Calculated properties

- Ba2InTaO6 (P4/mmm): HSE06@PBE theoretical energy band gap 2.44 eV
- VMoN2 (P-3m1), (10-10) surface, 7.3 Å film: DFT-LDA specific surface energy 2.80 J/m2
- SrPbTe2 (R-3m), (11-20) surface, 7.1 Å film: GGA-PBE specific surface energy 0.51 J/m2
- TiGeO4 (P-421m), (001) surface, 17.6 Å film: HSE ionisation energy 6.86 eV
- CrF2 (P21/c), (001) surface, 7.1 Å film: GGA-PBEsol largest local magnetic moment (spin contribution) 3.063 μ_B
- zinc-blende CdSe: GGA-PBEsol Poisson's ratio (Voigt–Reuss–Hill average) 0.365, longitudinal acoustic velocity (polycrystalline average) 3.611 km s⁻¹, aggregate shear-wave velocity V_S 1.666 km s⁻¹, θ_D from elastic constants 183.5 K [measured: CdSe (P63mc): Poisson's ratio 0.37, longitudinal speed of sound 3.68 km/s (polycrystal, 295 K, ultrasonic pulse-echo), transverse speed of sound 1.59 km/s, Debye temperature 180 K]
- PbGa2O4 (Ama2): GGA-PBEsol lattice constant a 8.565 angstrom, unit-cell edge length b 9.368 angstrom, unit-cell edge length c 5.253 angstrom, density 6.472 g/cm^3, nearest-neighbor distance averaged over all atoms 1.905 angstrom, mean separation ⟨d⟩ between gallium and its 4 closest neighbors 1.848 angstrom [measured: a = 8.575, b = 9.424, c = 5.22 Å (diffraction, on the paper's own axes)]
- Sr2TiRuO6 (P4/mmm): GGA-PBE ΔE_f -2.49 eV/atom
- In3As2Sb (Pm), Cd substituting for In (site 3 of 6), 1 in 12: r2SCAN+D3(BJ) (remark: doubtful: it includes the strain energy of another functional's geometry) energy of substitution 0.73 eV
- In2GaP2As (Imm2), (100) slab, 8.3 Å film: HSE06@PBE theoretical energy band gap 1.85 eV
- 2H-MoS2, neutral interstitial molybdenum (Mo_i), 24-atom cell, S-rich: DFT-LDA (remark: doubtful: it includes the strain energy of another functional's geometry) ΔE_f 5.62 eV
- MgSb2 (P2_1/m), (010) slab, 4.0 Å film: optB88-vdW (remark: doubtful: it includes the strain energy of another functional's geometry) specific surface energy 0.46 J/m2
- ordered Ge0.375Si0.625 (Pm): BLYP theoretical largest spacing between adjacent energy levels near the Fermi level 0.502 eV, theoretical E_LUMO − E_HOMO 0.502 eV
- Li8PbO6 (R-3), neutral Li interstitial, 30-atom cell: GGA-PBEsol largest displacement magnitude among host-lattice atoms 0.309 angstrom
- Al3As2Bi (I-4m2), (100) slab, 8.3 Å film: GGA-PBEsol electron affinity (EA) 4.22 eV
- Al4AsN3 (P-43m): GGA-PBE lattice constant a 4.747 angstrom